With rev-vdW-DF2, we obtain for monoclinic Cu₂GeS₃ (Cc) an average volume per atom of 19 Å³/atom.
With rVV10, we obtain for LuNaS₂ (R3̄m) a calculated electronic band gap of 2.2 eV.
Calculations on Nb₃Se₅Cl₇ (P2₁/m) with r2SCAN0 yield an enthalpy of formation of -1.3 eV atom⁻¹.
Calculations on wolframite NbInO₄ with rev-vdW-DF2 yield an a-axis lattice constant of 4.869 Å, a lattice parameter b of 5.831 Å, a length of lattice vector c of 5.175 Å and an angle β between lattice vectors a and c of 91.01 deg. Experimentally, it has a = 4.836, b = 5.771, c = 5.144 Å (powder X-ray diffraction, on the paper's own axes).
Calculations on CsCl-type CsI (Pm3̄m) with vdW-DF2 yield a stiffness matrix element C33 of 23.9 GPa, a stiffness matrix element C44 of 6.0 GPa and a stiffness matrix element C66 of 6.0 GPa. Experimentally, CsI (Pm-3m) has a C44 of 6.3 GPa (CsCl type, single crystal, 298 K).
With PBE, we obtain for rock-salt CsH an enthalpy of formation of -0.2 eV atom⁻¹. In experiments on it, the formation enthalpy is -13.48 kcal/mol (298 K, dissociation pressure).
Calculations on ZrSiO₄ (I4₁/amd) with r2SCAN+D4 yield an average volume per atom of 11 Å³/atom. When it is measured, the volume is 10.91 Å³/atom (diffraction).
Calculations on InKS₂ (C2/c) (geometry from r2SCAN plus rVV10 nonlocal correlation) with r2SCAN0 yield a calculated electronic band gap of 4.2 eV.
Calculations on Ta₂NiBa₃O₉ (P3̄m1) with r2SCANh yield a calculated electronic band gap of 4.6 eV.
With revPBE+D3, we obtain for matlockite-type PbBrF a B_0 of 45 GPa.
With BLYP, we obtain for C15 V₂Hf an average volume per atom of 17 Å³/atom. In experiments on it, the volume is 16.97 Å³/atom (diffraction).
Calculations on wurtzite AlN with HSEsol (remark: the highest of several in any direction) yield an ω_LO(q → 0) of 940 cm^-1. As measured, it has a zone-centre LO phonon of 888 cm⁻¹ (wurtzite, A1, zero-pressure intercept of linear pressure fit, Raman scattering).
Calculations on orthopyroxene MnGeO₃ with B3LYP (remark: in its own antiferromagnetic order) yield a magnetization M of 0.0 Bohr magnetons per atom.
With optB86b-vdW, we obtain for phenakite-type BeLi₂F₄ an enthalpy of formation of -3.2 eV atom⁻¹. Measurements on it find a formation enthalpy of -2274 kJ/mol (298 K).
With r2SCAN, we obtain for CuSO4 (Pnma) a calculated minimum direct energy gap of 1.29 eV.
Calculations on CdCl2-type NiI₂ (R3̄m) with HSEsol yield an average volume per atom of 30 Å³/atom.
With MS2, we obtain for rhombohedral GeTe an a-axis lattice constant of 4.153 Å and a length of lattice vector c of 10.428 Å. Measurements on GeTe (R3m) find a = 4.173, c = 10.691 Å (300 K, diffraction).
Calculations on W₂BiSmO₉ (Pnma) (based on the r2SCAN crystal structure) with LC-ωPBE (remark: 4f levels left out) yield a calculated minimum direct energy gap of 9.67 eV.
With LAK, we obtain for KB₆ (Pm3̄m) an average volume per atom of 11 Å³/atom.
With revPBE+D3, we obtain for rock-salt EuS (remark: the same as without the splitting, since it is a metal in revPBE+D3) a frequency of the highest optical mode at Γ with LO–TO splitting of 220 cm^-1. Experimentally, it has a zone-centre LO phonon of 278 cm⁻¹ (cubic, 2 K, IR measurement).
Calculations on BiTeI (P3m1) with PBE0 (remark: of the electrons alone, at long wavelengths) yield an optical refractive index of 2.95 and an optical anisotropy Δn of 0.972.
With HSE06, we obtain for calcite-type FeBO₃ (geometry: r2SCAN+U) a calculated electronic band gap of 3.7 eV.
Calculations on LiOH (P4/nmm) with PET-OMat (a learned potential that was trained on PBE), at its own relaxed structure and not DFT's yield an average volume per atom of 9 Å³/atom. When it is measured, the volume is 9.08 Å³/atom (diffraction).
With HSEsol, we obtain for Ce15B8N25 (R-3c) a calculated minimum direct energy gap of 0.42 eV.